Compound & Symmetry & System & Theory & Remark & Result & measured \\
\hline
rock salt YSb & - & - & r²SCAN+rVV10 & - & mass density 5.92 g/cm3; cohesive energy 4.97 eV atom⁻¹; DOS(E$_{F}$) 0.111 per eV per atom & density 5.97 g/cm³ (cubic), cohesive energy 911 kJ/mol (heats of formation) \\
trigonal AuNa$_{2}$C$_{6}$ & #164 & - & DFT (PBE) & - & formation energy from the elements -0.04 eV atom⁻¹ & - \\
tetragonal CdAuMg & #107 & wavelength: 350, thickness: 10 & PBEsol, for the best-conducting or the mean polarisation & - & E$_{pl}$ of the lowest plasmon mode (best-conducting or average polarization) 8.66 eV & - \\
monoclinic Bi$_{2}$Pd$_{2}$Sr & #11 & - & r²SCAN+rVV10, from the optical spectrum & - & conduction-electron plasma energy 3.98 eV & - \\
CuI & P-3m1 & - & r²SCAN+rVV10 & without LO-TO splitting & highest-frequency Γ mode without LO–TO splitting 169 cm-1 & CuI (F-43m): highest zone-centre phonon 133 cm⁻¹ (single crystal, 80 K, Raman) \\
monoclinic Al$_{2}$LiSe$_{3}$Br & #8 & - & PBEsol, for one domain at 0 K & - & magnitude of d$_{33}$ along [001] 1.4 pC/N & - \\
CdMo6Se8 & R-3 & - & DFT (r2SCAN) & - & atomic volume 21.0 Å3/atom & - \\
LiNbRu2 & Fm-3m & - & DFT (r2SCAN) & - & formation energy from the elements -0.12 eV atom⁻¹ & - \\
rock salt ScS & - & compare: structure & RPBE & - & RPBE equilibrium volume 18.27 Å3/atom; RPBE formation energy -1.759 eV atom⁻¹ & volume 17.23 Å³/atom (diffraction), formation enthalpy -413 kJ/mol (NaCl type, 298 K) \\
Cr3Mn2ZnSi9 & C2 & - & DFT (r2SCAN) & - & calculated E$_{gap}$ 0.35 eV & - \\
orthorhombic SnTc$_{3}$As$_{6}$ & #64 & - & r²SCAN, of the electrons alone, at long wavelengths & - & index of refraction 5.030; refractive index anisotropy (Δn) 0.048 & - \\
orthorhombic NiSr$_{2}$LiN$_{2}$ & #47 & - & DFT (PBEsol) & - & square-wire resistivity ρ (w = 8 nm, T = 300 K) 3.5 micro-ohm cm & - \\